GdCrO4 zircon: calculated and measured properties

### Lattice constant a
| source | value | notes |
|---|---|---|
| PBEsol | 7.163 Å | calculated |
| lab | 7.204 Å | diffraction |